DFT results

formula	symmetry	case	theory	remark	result	measured
α-PbO2-type TiO2	-	Co_Ti defect, 6.25% Co	DFT-LDA	-	calculated largest gap near EF 0.922 eV; calculated electronic gap between occupied and empty levels 0.239 eV	TiO2 (Pbcn): band gap = 3.18 eV (powder, nanostructure, valence-loss EELS and UV-VIS diffuse reflectance)
2H-AgAlO2	-	Ni_Ag defect, 1 in 8	LC-ωPBE	-	calculated largest gap near EF 6.921 eV; calculated electronic gap between occupied and empty levels 6.921 eV; total spin magnetic moment of the cell 1 μ_B; highest spin magnetic moment among all atomic sites 0.838 μ_B	undoped AgAlO2 (Pna21): band gap = 2.83 eV
Sc5Ga3N8	No. 10	-	evGW0@PBEsol	-	calculated largest gap near EF 2.255 eV; calculated electronic gap between occupied and empty levels 2.255 eV	-
orthorhombic BaSi2	-	Ni_Si defect (site 2 of 3), 1 in 16	HSE	-	calculated largest gap near EF 0.554 eV; calculated electronic gap between occupied and empty levels 0.000 eV	undoped BaSi2 (Pnma): band gap = 1.3 eV
wolframite-type GaTaO4	-	Lu_Ta defect, 1 in 8	HSE	-	calculated largest gap near EF 3.153 eV; calculated electronic gap between occupied and empty levels 1.804 eV; highest spin magnetic moment among all atomic sites 0.709 μ_B	undoped GaTaO4 (P2/c): band gap = 4.61 eV (powder, diffuse reflectance)
Bi2O2Se	No. 139	Nb_Bi defect, 1 in 10	r²SCAN+rVV10	-	calculated largest gap near EF 0.924 eV; calculated electronic gap between occupied and empty levels 0.000 eV	-
Hf2S3Se	No. 156	V_S[0] defect (site 3 of 3), 24-atom cell	rSCAN	doubtful: the moment doesn't fit the electron count, so bands are partly filled on this k-mesh	calculated largest gap near EF 0.228 eV; calculated electronic gap between occupied and empty levels 0.000 eV	-
In3Al3As4Sb2	No. 8	-	HSE	-	calculated largest gap near EF 0.634 eV; calculated electronic gap between occupied and empty levels 0.634 eV	-
GeO2	No. 82	N_O defect (site 2 of 2), 1 in 24	r²SCAN	-	calculated largest gap near EF 2.015 eV; calculated electronic gap between occupied and empty levels 2.015 eV	undoped GeO2 (rutile, P42/mnm): band gap = 4.68 eV
Cs2Sr2AsBi	P4mm	Ge substituting for Bi, 1 in 4	r²SCAN+D3(BJ)	-	calculated largest gap near EF 0.867 eV; calculated electronic gap between occupied and empty levels 0.000 eV	-
CsMgBr3	P63/mmc	-	DFT-LDA	-	calculated largest gap near EF 3.788 eV; calculated electronic gap between occupied and empty levels 3.788 eV	-
Cd4Zn3S4Se3	No. 160	Zn_i[0] defect, 42-atom cell	HISS	doubtful	calculated largest gap near EF 1.024 eV	-
CuHg2GaS4	No. 82	-	HSE	-	calculated largest gap near EF 0.992 eV; calculated electronic gap between occupied and empty levels 0.992 eV	-
vesignieite (BaH2Cu3V2O10)	No. 12	Vac_Cu[0] defect (2-fold site), 36-atom cell	TPSSh	not the ground state; doubtful: the cells may be in different spin or electronic states, so their differences needn't come from the stated change	calculated largest gap near EF 1.085 eV; total spin magnetic moment of the cell 5 μ_B; highest spin magnetic moment among all atomic sites 0.850 μ_B	-
Cd3Zn3TeS3Se2	No. 8	V_S[0] defect (site 3 of 3), 36-atom cell	GW (G0W0 from r²SCAN)	-	calculated largest gap near EF 2.279 eV; calculated electronic gap between occupied and empty levels 2.279 eV	-
BaGa4O7	No. 15	N_O defect (site 3 of 4), 1 in 14	HSE	-	calculated largest gap near EF 2.888 eV; calculated electronic gap between occupied and empty levels 2.888 eV; total spin magnetic moment of the cell 1 μ_B; highest spin magnetic moment among all atomic sites 0.683 μ_B	-